How well do first-principles methods describe BaInGeH (P3m1)?

Lattice constant c. Calculations give 5.34 Å with HSE06 hybrid DFT. Measurements give 5.279 Å (powder neutron diffraction).

Lattice constant a. Calculations give 4.545 Å with HSE06 hybrid DFT. Measurements give 4.535 Å (powder neutron diffraction).